Crystal & Symmetry & Case & Theory & Remark & Result & measured \\
\hline
I1 In1 Te1 & P2$_{1}$/c & cell parameters taken from AuTeI & GLLB-SC & - & harmonic average of the effective mass of holes over crystal directions 0.525 m_0 & - \\
Si2 Sr1 Ti1 & Pmc2$_{1}$ & at 2 gigapascals & DFT-PBE & - & mean atomic volume 22 Å³/atom & - \\
Ru & Fm-3m & - & revPBE+SOC & - & D(E) averaged from about 0.2 eV below to about 0.2 eV above E$_{F}$ 1.059 states/eV per atom; Fermi velocity averaged over the Fermi surface 6.867 10⁵ m/s & - \\
Mg1 O6 Sn5 & P4mm & - & SevenNet-0+D3(BJ) (machine-learned potential) & - & elastic tensor component C$_{44}$ 1.26 GPa; polycrystalline Poisson's ratio ν (Hill average) 0.294 & - \\
Cr1 S4 V1 & P$\bar{6}$m2 & - & DFT-r2SCAN & - & magnetic moment per atom 0.2 μB/atom & - \\
As1 Bi3 O7 & P$\bar{1}$ & +1% isotropic strain within the (001) plane & DFT (LDA) & - & electron band mass 0.86 m_0 & - \\
Bi2 Fe1 O6 Ru1 & R3 & +1% isotropic strain within the (0001) plane & DFT-PBEsol & - & spin polarization ratio near the Fermi energy 20.12 %; largest local spin magnetic moment μ$_{spin}$ 3.604 μB; energy relative to the unstrained structure 1.703 meV atom⁻¹; direction-averaged in-plane stress σ$_{ip}$ (positive for tension) 2.439 GPa & - \\
CsCl-type RuTi & - & - & DFT-r2SCAN & - & mean atomic volume 14 Å³/atom & volume 14.47 Å³/atom (diffraction) \\
WMoS6 & P4mm & - & DFT-PBEsol & - & formation energy per atom -0.1 eV atom⁻¹ & - \\
ordered Sc$_{0.5}$Ga$_{0.25}$Al$_{0.25}$N & P3m1 & - & B3LYP & - & computed minimum direct band gap 4.517 eV & - \\
ordered Zn$_{0.75}$Hg$_{0.25}$Te & Amm2 & Ima2-ordered & PW91 & doubtful: it includes the strain energy of another functional's geometry & formation energy per atom -0.4 eV atom⁻¹ & - \\
Fe1 Mn1 Ni5 Pt1 & P4/mmm & -1.5% isotropic strain within the (100) plane & vdW-DF-cx & - & computed electronic band gap 0.0 eV & - \\
Mn2 N1 Ni2 & Cmmm & - & PW91 & - & D(E) averaged from about 0.2 eV below to about 0.2 eV above E$_{F}$ 0.737 states/eV per atom; spin polarization ratio near the Fermi energy -26.36 %; largest local spin magnetic moment μ$_{spin}$ 2.608 μB & - \\
ordered Hf$_{0.25}$Ti$_{0.75}$O$_{2}$ & Immm & +1.5% isotropic strain within the (001) plane & GFN1-xTB (tight binding) & - & harmonic average of the effective mass of holes over crystal directions 0.812 m_0; energy relative to the unstrained structure 4.843 meV atom⁻¹; direction-averaged in-plane stress σ$_{ip}$ (positive for tension) 5.140 GPa & - \\
ordered Ge$_{0.5}$Sn$_{0.5}$S$_{2}$ & - & isolated sheet, cell parameters taken from GeSnSe$_{4}$ & DFT-PBEsol & - & avg. NN distance r$_{NN}$ 2.490 angstrom; vertical distance between the top and bottom atoms 2.777 angstrom; average S-site bond length (3 nearest neighbors) 2.538 angstrom & - \\
ordered Ga$_{0.5}$Al$_{0.5}$N & P3m1 & - & DFT-PBE & - & harmonic average of the effective mass of holes over crystal directions 0.721 m_0 & - \\